DFT results

We ran BLYP on Ni2Ge (P6_3/mmc, no. 194) ((0001) plane strained biaxially by +1%) and found that its density of states N(E) averaged over approximately EF ± 0.2 eV is 0.682 states/eV per atom, its ΔE vs. the undeformed cell is 2.148 meV/atom and its mean biaxial stress (tension positive) is 2.781 GPa.

We ran r²SCAN+rVV10 on Ta2Ru3Co3 (Pmmm) and found that its density of states N(E) averaged over approximately EF ± 0.2 eV is 0.973 states/eV per atom.

When NbMo3N4 (C2/m, no. 12) is calculated with revPBE+SOC, the density of states N(E) averaged over approximately EF ± 0.2 eV is 0.482 states/eV per atom.

When InAlNSb (R3m, no. 160) (-2.25% uniaxial strain parallel to [1-100]) is calculated with DFT-PBE, the density of states N(E) averaged over approximately EF ± 0.2 eV is 0.241 states/eV per atom and the applied uniaxial stress (σ > 0 for tension) is -0.961 GPa.

We ran GFN1-xTB (tight binding) on ZrSi3C4 (Pmm2, no. 25) (lattice fixed to that of GeSi3C4) and found that its density of states N(E) averaged over approximately EF ± 0.2 eV is 0.217 states/eV per atom.

We ran DFT-r2SCAN on Ti3CN2 (Immm, no. 71) ((010) plane strained biaxially by +1.2%) and found that its density of states N(E) averaged over approximately EF ± 0.2 eV is 0.356 states/eV per atom, its ΔE vs. the undeformed cell is 5.216 meV/atom and its mean biaxial stress (tension positive) is 7.297 GPa.

When InTl3C3 (P-6m2, no. 187) is calculated with DFT-PBE, the density of states N(E) averaged over approximately EF ± 0.2 eV is 0.193 states/eV per atom.

We ran SCAN on L12 TaIr3 ((001) plane strained biaxially by +0.75%) and found that its density of states N(E) averaged over approximately EF ± 0.2 eV is 0.306 states/eV per atom, its average Fermi velocity is 6.798 10⁵ m/s, its ΔE vs. the undeformed cell is 3.587 meV/atom and its mean biaxial stress (tension positive) is 5.044 GPa.

When NbWCrSi6 (I4mm, no. 107) is calculated with DFT-PBEsol, the density of states N(E) averaged over approximately EF ± 0.2 eV is 0.245 states/eV per atom.

When NbW2Ge3Si3 (I4mm, no. 107) ((100) plane strained biaxially by -1%) is calculated with DFT-r2SCAN, the density of states N(E) averaged over approximately EF ± 0.2 eV is 0.231 states/eV per atom and the mean biaxial stress (tension positive) is -3.768 GPa.

We ran DFT-PBEsol on FeRu (P4/mmm) (-0.5% uniaxial strain along [100]) (remark: doubtful) and found that its density of states N(E) averaged over approximately EF ± 0.2 eV is 1.349 states/eV per atom, its average Fermi velocity is 4.436 10⁵ m/s, its ΔE vs. the undeformed cell is 0.517 meV/atom and its applied uniaxial stress (σ > 0 for tension) is -2.589 GPa.

We ran DFT-PBEsol on Li2InPb (Fm-3m) (+3% biaxial strain in the (001) plane, other dimensions held) (remark: doubtful: the k-mesh, or the interpolation on it, may be too coarse) and found that its density of states N(E) averaged over approximately EF ± 0.2 eV is 0.381 states/eV per atom and its average Fermi velocity is 10.67 10⁵ m/s.

We ran PBE+D3(BJ) on Hg2PI (R3m, no. 160) (-1.2% uniaxial strain parallel to [11-20]) (remark: doubtful) and found that its density of states N(E) averaged over approximately EF ± 0.2 eV is 0.051 states/eV per atom.

We ran DFT-PBEsol on ordered NiGe0.5Si0.5 (Pmn2_1, no. 31) ((010) plane strained biaxially by +2%) and found that its density of states N(E) averaged over approximately EF ± 0.2 eV is 0.294 states/eV per atom, its ΔE vs. the undeformed cell is 7.654 meV/atom and its mean biaxial stress (tension positive) is 4.592 GPa.

We ran DFT-PBE on Zr2AgIn (P4mm, no. 99) and found that its density of states N(E) averaged over approximately EF ± 0.2 eV is 0.831 states/eV per atom and its average Fermi velocity is 3.487 10⁵ m/s.

When WC (P6_3mc, no. 186) is calculated with DFT-PBEsol, the density of states N(E) averaged over approximately EF ± 0.2 eV is 0.235 states/eV per atom, the average Fermi velocity is 3.490 10⁵ m/s, the isotropic shear modulus μ (Hill approximation) is 62.60 GPa, the VRH Young's modulus is 174.8 GPa, the elastic modulus C11 is 353.1 GPa and the elastic modulus C12 is 194.9 GPa. In experiments on WC (P-6m2), the shear modulus is 304 GPa (polycrystal, ultrasonic velocities to 14 GPa) and the Young's modulus is 700 GPa (approximate).

When ThCr2Si2-type CeNi2As2 is calculated with WC (remark: doubtful), the density of states N(E) averaged over approximately EF ± 0.2 eV is 1.173 states/eV per atom, the spin polarization near the Fermi level is 36.85 % and the highest spin moment of any atom is 0.319 μ_B.

When TaSTe (P-6m2, no. 187) (lattice fixed to that of ReSTe) is calculated with rev-vdW-DF2, the density of states N(E) averaged over approximately EF ± 0.2 eV is 0.943 states/eV per atom.

When a 2D sheet of ZrMoS4 (biaxial strain ε∥ = +1%) is calculated with RPBE, the density of states N(E) averaged over approximately EF ± 0.2 eV is 0.589 states/eV per atom.

When VNbSe4 (Cmmm, no. 65) is calculated with DFT-r2SCAN, the density of states N(E) averaged over approximately EF ± 0.2 eV is 0.522 states/eV per atom, the spin polarization near the Fermi level is 55.24 % and the highest spin moment of any atom is 1.527 μ_B.

We ran RPBE on Ta2ZnGe (Pmmm, no. 47) and found that its density of states N(E) averaged over approximately EF ± 0.2 eV is 0.477 states/eV per atom and its average Fermi velocity is 5.135 10⁵ m/s.

When Pd3IrPt2Ge3 (Pm, no. 6) ((010) plane strained biaxially by +1.5%) is calculated with DFT-PBEsol, the density of states N(E) averaged over approximately EF ± 0.2 eV is 0.379 states/eV per atom and the mean biaxial stress (tension positive) is 1.816 GPa.

We ran DFT (LDA) on MnCu2In (Fm-3m) and found that its density of states N(E) averaged over approximately EF ± 0.2 eV is 0.324 states/eV per atom, its average Fermi velocity is 7.900 10⁵ m/s, its spin polarization near the Fermi level is -8.21 % and its highest spin moment of any atom is 3.819 μ_B.

When FeNiB2 (Pmc21) (-0.75% uniaxial strain along [100]) is calculated with DFT-PBE (remark: doubtful), the density of states N(E) averaged over approximately EF ± 0.2 eV is 0.311 states/eV per atom.